First-principles data

Crystal, Space group, Case, Functional, Remark, Result, experiment
In2ThN2, Cm, -, r2SCAN meta-GGA, -, energy of formation -0.68 eV per atom, -
orthorhombic MoGaGe, #62, -, r2SCAN meta-GGA, -, largest atomic moment 0.68 μB; magnetisation 0.22 T; size of the spin polarisation at Fermi level 30 %; lead of parallel spins over the best other order 15 meV per magnetic atom, -
orthorhombic Cs2Pd3Se4, #69, -, r2SCAN meta-GGA, -, density 5.63 g/cm³; energy above competing phases -84 meV/atom; cohesive energy 3.51 eV/atom, -
rhombohedral ScIn2O2, #166, -, r2SCAN meta-GGA, -, energy of formation -2.18 eV per atom, -
monoclinic TlNbO4, #15, -, r2SCAN meta-GGA, with spin-orbit coupling, energy above competing phases 51 meV/atom, -
monoclinic KNa4Pt7Cu3, #12, -, r2SCAN meta-GGA, -, density 10.82 g/cm³; energy above competing phases 29 meV/atom; cohesive energy 4.07 eV/atom; states at Fermi level 0.37 per eV per atom, -
cubic NiGaSb, #216, -, r2SCAN meta-GGA, -, bulk modulus 105 GPa, -
alpha-GeSe, -, (100) facet, r2SCAN+rVV10, -, ionization potential 4.99 eV, "ionisation energy = 5.12 eV (orthorhombic layered, (100) face, UPS)"
trigonal BaMg2N2, #164, -, DD-RSH-CAM with spin-orbit coupling, -, calculated excess of the least direct gap over the band gap by DD-RSH-CAM 0.35 eV, -
rhombohedral Li2VF6, #148, -, r2SCAN+rVV10, -, shear modulus 13 GPa; Young's modulus 33 GPa, -
tetragonal Cs4KAu4Br, #123, -, r2SCAN+rVV10, -, volume 35.5 Å³ per atom, -
orthorhombic Gd2TiO5, -, -, HSE06 hybrid DFT, without LO-TO splitting, top optical phonon 872 cm⁻¹, -
orthorhombic HfTe4, #66, -, r2SCAN+rVV10, -, density 6.68 g/cm³; energy above competing phases 104 meV/atom; cohesive energy 3.83 eV/atom, -
monoclinic LiSrAlN2, #14, -, "r2SCAN+U ΔSCF, scaled to measurement", -, estimated energy of Ce³⁺'s lowest 4f-5d absorption 2.02 eV, -
monoclinic MgSc8(SH)6S10, #5, -, "the study of doping limits (r2SCAN, against HSE06's band edges)", -, p-type doping limit above the valence-band top 0.96 eV; n-type doping limit below the conduction-band bottom 1.23 eV; lower doping limit 0.96 eV, -
HfTi2VO6, R3, -, r2SCAN meta-GGA, -, energy of formation -3.10 eV per atom, -
monoclinic CuInW2O8, #15, -, HSEsol, -, volume 11.4 Å³ per atom, volume = 11.68 Å³/atom (diffraction)
orthorhombic Sc2Hf2ZrGe3, #63, (001) facet, r2SCAN meta-GGA, -, work function 3.05 eV, -
monoclinic Li12Mg3Hf2Zr7N18, #12, -, r2SCAN meta-GGA, -, bulk modulus 155 GPa, -
weberite-type La3TaO7, Cmcm, (101) surface, r2SCAN meta-GGA, -, surface energy 0.88 J/m², -
Mg8Hg7RhTe16, R3m, -, r2SCAN+rVV10, -, energy of formation -0.54 eV per atom, -
tetragonal Sm2WC2, #136, -, r2SCAN meta-GGA, 4f moments left out, net moment 0.00 μB per atom, -
LaSiO2N, C2/c, -, G0W0@r2SCAN, -, calculated band gap by G0W0 6.54 eV, -
NaAlSnP2, R3m, (0001) surface, r2SCAN+rVV10, may be polar, surface energy 0.61 J/m², -
RbHfAsS, Pmmn, -, r2SCAN meta-GGA, -, volume 30.7 Å³ per atom, -
rhombohedral MoO3, #161, -, r2SCAN+U, -, bulk modulus 35 GPa, -
LaRuAl, P4/nmm, -, r2SCAN meta-GGA, -, bulk modulus 69 GPa, -
monoclinic Cs2HgSnS4, #12, -, r2SCAN+rVV10, -, mean surface energy of the equilibrium shape 0.19 J/m²; share of the equilibrium shape on its main form of face 35 %; flatness of the equilibrium shape 1.02; elongation of the equilibrium shape 1.65; sphericity of the equilibrium shape 0.86; formation energy of a 5 nm particle -0.821 eV per atom, -
trigonal MnAg3Sn4, #164, -, r2SCAN meta-GGA, -, shear modulus 17 GPa; Young's modulus 47 GPa, -
orthorhombic Ba2AgO3, #57, -, r2SCAN meta-GGA, -, bulk modulus 78 GPa, -
CdSb2O6, P321, (0001) surface, r2SCAN meta-GGA, may be polar, surface energy 1.28 J/m², -
orthorhombic ZrSn3O8, #31, (001) facet, r2SCAN meta-GGA, -, surface energy 1.44 J/m², -